zinc selenite (Pbca, #61) by vdW-DF3-opt2 -> V/N 13.4 A^3/atom [experimental value: volume = 13.40 Å³/atom (diffraction)]